{"compound": "tetragonal SnRu3Cr2", "space_group": "#123", "method": "DFT (PBEsol)", "lowest zone-center optical phonon frequency (negative if imaginary) [cm^-1]": 68.13}
{"compound": "orthorhombic Co5Mn3", "space_group": "#25", "system": "biaxial ε∥ = +4.5%, (001) plane", "method": "PET-OMat-S (machine-learned potential)", "mean atomic volume [Å³/atom]": 11.2}
{"compound": "hexagonal PbAlTi6", "space_group": "#187", "method": "r2SCAN meta-GGA", "mean atomic volume [Å³/atom]": 17.6}
{"compound": "CH4N2O", "space_group": "P21212", "system": "at 2 GPa", "method": "rVV10", "mean atomic volume [Å³/atom]": 7.5}
{"compound": "Li3SeH", "space_group": "Pm-3m", "system": "-0.5% biaxial strain in the (111) plane", "method": "HSE06 hybrid DFT", "mean atomic volume [Å³/atom]": 11.9}
{"compound": "tetragonal Zn4AuCuPt2La2", "space_group": "#115", "method": "DFT (PBEsol)", "DOS near EF (about ±0.2 eV) [states/eV per atom]": 0.540}
{"compound": "triclinic C4H8N3O4P", "space_group": "#1", "method": "HSE06+D3", "a-axis length [Å]": 4.538, "length of lattice vector c [Å]": 6.582, "calculated density [g/cc]": 1.697, "⟨dNN⟩ [Å]": 1.156, "experiment": "a = 4.562, b = 6.474, c = 6.593 Å (single crystal, 293 K, single-crystal X-ray diffraction, on the paper's own axes)"}
{"compound": "monoclinic AlIn4N3As2", "space_group": "#8", "method": "HSE06 hybrid DFT", "mean atomic volume [Å³/atom]": 18.4}
{"compound": "rhombohedral HgFr4P2", "space_group": "#166", "method": "HSE06 hybrid DFT", "electron effective mass [mₑ]": 0.24}
{"compound": "PtPd2Cu9", "space_group": "P4/mmm", "system": "-3% uniaxial strain along [100], other dimensions held", "method": "PET-OMat-S (machine-learned potential)", "E_strained − E_unstrained [meV/atom]": 7.599, "axial stress under uniaxial loading (tensile positive) [GPa]": -6.370}
{"compound": "tetragonal Al2S2Se", "space_group": "#109", "method": "MVS", "calculated smallest direct gap [eV]": 3.802}
{"compound": "tetragonal CoIrTi6", "space_group": "#139", "method": "r2SCAN meta-GGA", "a-axis length [Å]": 4.289, "length of lattice vector c [Å]": 13.61, "calculated density [g/cc]": 7.145, "⟨dNN⟩ [Å]": 2.689}
{"compound": "tetragonal ZnCdGeSe4", "space_group": "#82", "system": "biaxial ε∥ = -1.5%, (001) plane", "method": "HSE06 hybrid DFT", "calculated energy gap [eV]": 1.90}
{"compound": "Ti3Te2Se", "space_group": "R32", "method": "optPBE-vdW", "mean atomic volume [Å³/atom]": 20.4}
{"compound": "tetragonal BeCP2", "space_group": "#122", "method": "GW (G₀W₀@r2SCAN)", "calculated smallest direct gap [eV]": 1.915}
{"compound": "triclinic C52H32N6", "space_group": "#2", "method": "rVV10", "calculated smallest direct gap [eV]": 1.366}